DFT results

Formula, Space group, System, observed, Functional, Remark, Result
ErFe6Ge6, "P6/mmm, no. 191", -, -, PBE, -, volume 14.0 Å³ per atom
Ti2NbN3, I4/mmm, +2.25% biaxial strain in the (001) plane, -, r2SCAN, -, lattice constant a 3.116 Å; lattice constant c 12.76 Å; density 6.181 g/cm³; mean distance to the nearest neighbour 2.097 Å; shortest distance from Nb to its first shell of neighbours 2.165 Å; longest distance from Nb to its first shell of neighbours 2.203 Å
Pb2HfNbO6, "P4/mmm, no. 123", +0.75% (100) biaxial strain, -, PBE, -, volume 14.1 Å³ per atom
Ba2ZrTiO6, "Fm-3m, no. 225", -, -, HSE06, -, theoretical smallest direct gap 3.913 eV
TaNbO5, "Pm, no. 6", -, -, PBE, -, energy of formation -2.76 eV per atom
Fe3SeO6, "R3, no. 146", -, -, PBEsol, -, energy of formation -0.97 eV per atom
Ni8PI, "P-4, no. 81", at the lattice parameters of Pd8PI, -, PBE, -, density of states within about 0.2 eV of the Fermi level 1.436 states/eV per atom; spin polarisation near the Fermi level -63.33 %; largest spin moment on one atom 0.524 μB
CaBaO4, "P21/c, no. 14", -, -, MACE-MPA-0+D3(BJ) (machine-learned potential), -, elastic Debye temperature 352.5 K
SrCu2O3, Cmmm, -, -, PBEsol, -, volume 13.0 Å³ per atom
NiFe, Pm-3m, -, -, EAM (force field), -, energy relative to the R-3m structure -80.35 meV/atom
InGaAl2Se6, "Cm, no. 8", +2.4% (001) biaxial strain, -, r2SCAN, doubtful, hole mass (harmonic mean over directions) 0.796 m_e
Co2PdSi6, "P-3m1, no. 164", -, -, PBEsol, -, density of states within about 0.2 eV of the Fermi level 0.251 states/eV per atom
Tl3ZnCl5, "I4/mcm, no. 140", -, -, LDA, doubtful: it includes the strain energy of another functional's geometry, energy of formation -1.26 eV per atom
NiAl (nickel monoaluminide), "P213, no. 198", at the lattice parameters of PtAl, "unstrained NiAl (CsCl structure, Pm-3m): band gap 0 eV (metallic, no gap)", PBE, -, theoretical band gap 0.00 eV
AgCu2Al, "R3m, no. 160", at a pressure of 1.5 GPa, -, PBEsol, -, volume 13.3 Å³ per atom
Al3As2Sb, "Imm2, no. 44", "ε_[100] = +2.4%, uniaxial", -, HSE06, -, theoretical band gap 1.76 eV
Bi2RuFeO6, "R3, no. 146", "biaxially strained by -4.5% in the (0001) plane, cell otherwise fixed", -, PBE, doubtful, density of states within about 0.2 eV of the Fermi level 0.643 states/eV per atom; spin polarisation near the Fermi level 30.47 %
YF (yttrium monofluoride), -, sheet, -, PBEsol, -, mean distance to the nearest neighbour 2.348 Å; height between the outermost atoms 5.074 Å; lattice constant a 3.569 Å; mean distance from the F site to its 3 nearest neighbours 2.348 Å
Hg4CdSeTe4, R3m, -, -, PET-OMAD-S (machine-learned potential), -, energy of formation -0.19 eV per atom
ZrNbTi2Si4, "Pmm2, no. 25", at a pressure of 10 GPa, -, PBEsol, -, density of states within about 0.2 eV of the Fermi level 0.515 states/eV per atom
Mg3Sb2, Pn-3m, -, -, GW (G₀W₀@PBE), -, theoretical smallest direct gap 1.010 eV
RuV2NbO8, Cm, +0.75% uniaxial strain along [001], -, PBEsol, -, lattice constant a 12.10 Å; lattice constant b 3.862 Å; lattice constant c 6.452 Å; density 4.888 g/cm³; mean distance to the nearest neighbour 1.835 Å; shortest distance from Nb to its first shell of neighbours 1.794 Å
simple cubic elemental antimony, -, -, volume 31.55 Å³/atom (diffraction), PBEsol, -, volume 28.7 Å³ per atom
ZrMoCN, "R3m, no. 160", -, -, SevenNet-0 (machine-learned potential), -, elastic constant C44 58.80 GPa; Poisson's ratio (Hill average) 0.396; longitudinal speed of sound in a polycrystal 5.968 km/s; transverse speed of sound in a polycrystal 2.477 km/s; elastic Debye temperature 372.4 K